Simulation summary

We ran r2SCAN meta-GGA on Mg3TeSeS [Cc] and found that its E_form is -1.38 eV per atom.
We ran r2SCAN meta-GGA on HgMo6S8 [R-3] and found that its E_form is -0.75 eV per atom.
When cubic Na3SbS4 is calculated with r2SCAN+rVV10, the E_form is -0.94 eV per atom.
We ran GGA-PBE on Li4Au3I13 [P23] and found that its E_form is -0.49 eV per atom.
When CuFeO(PO4) [Pnma] is calculated with r2SCAN meta-GGA, the E_form is -1.80 eV per atom.
We ran r2SCAN meta-GGA on V3Mo3Ge2 [R32] and found that its E_form is -0.36 eV per atom.
When RaSr2I6 [P-31m] is calculated with r2SCAN+rVV10, the E_form is -1.92 eV per atom.
When CoB4 [Pnnm] is calculated with r2SCAN meta-GGA, the E_form is -0.03 eV per atom.
When LiCa2AlSi2 [Pmc2_1] is calculated with r2SCAN meta-GGA, the E_form is -0.52 eV per atom.
We ran GGA-PBEsol on NaMnGe2O6 [C2/c] and found that its E_form is -1.73 eV per atom.
When TiMoC2 [R-3m] is calculated with GGA-PBE, the E_form is -0.44 eV per atom.
We ran r2SCANh on ordered Hg0.5Cd0.5O [R-3m] and found that its E_form is -0.83 eV per atom.
When Tl3FeCl5 [I4/mcm] is calculated with GGA-PBE, the E_form is -0.95 eV per atom.
When MgV11H8 [P4/mmm] is calculated with GGA-PBE, the E_form is -0.06 eV per atom.
When Cr3IrO7F [Amm2] is calculated with r2SCAN meta-GGA, the E_form is -2.02 eV per atom.
When Ni3GeTe2 [P63/mmc] is calculated with r2SCAN meta-GGA, the E_form is -0.25 eV per atom.
When Zr2AgCd [Fm-3m] is calculated with GGA-PBE, the E_form is -0.01 eV per atom.
We ran r2SCAN meta-GGA on KLi2AlF6 [P312] and found that its E_form is -3.46 eV per atom.
When Mn2Fe2Co [P4/nmm] is calculated with r2SCAN meta-GGA, the E_form is -0.08 eV per atom.
We ran r2SCAN meta-GGA on Mg3InGaO6 [R3m] and found that its E_form is -2.48 eV per atom.
When Zr3PbH [Pm-3m] is calculated with r2SCAN meta-GGA, the E_form is -0.36 eV per atom.
We ran r2SCAN meta-GGA on Lu5Ni2Sb [I4/mcm] and found that its E_form is -0.56 eV per atom.
When CsCr2Cl4F3 [I4_1/amd] is calculated with r2SCAN+U+rVV10, the E_form is -2.16 eV per atom.
We ran GGA-PBE on CaZnPH [P4/nmm] and found that its E_form is -0.65 eV per atom.
When Na2CdH4 [Ama2] is calculated with r2SCAN meta-GGA, the E_form is -0.13 eV per atom.
We ran r2SCAN meta-GGA on LiSrIr [Pnma] and found that its E_form is -0.01 eV per atom.
We ran GGA-PBE on Fe2ZrAl [Fm-3m] and found that its E_form is -0.32 eV per atom.
When Re3OsN [P-3m1] is calculated with r2SCAN meta-GGA, the E_form is -0.07 eV per atom.
When BaMg(CO3)2 [R-3m] is calculated with HSE06 hybrid DFT, the E_form is -2.24 eV per atom. Experiment gives it a formation enthalpy of -2351 kJ/mol, or -2.437 eV/atom (powder, 298.15 K, temperature dependence of the solubility product).
When UO2Cl2·H2O [P21/m] is calculated with r2SCAN+rVV10, the E_form is -2.05 eV per atom. Experiment gives it a formation enthalpy of -381.8 kcal/mol for UO2Cl2(H2O) (298 K).
We ran r2SCAN meta-GGA on Cs3AgCl4 [I-43m] and found that its E_form is -1.82 eV per atom.
We ran r2SCAN meta-GGA on GdTl3 [Pm-3m] and found that its E_form is -0.30 eV per atom. In experiments on GdTl3 (Pm-3m), the formation enthalpy is -35.22 kcal/mol (AuCu3 type, 298 K, DTA).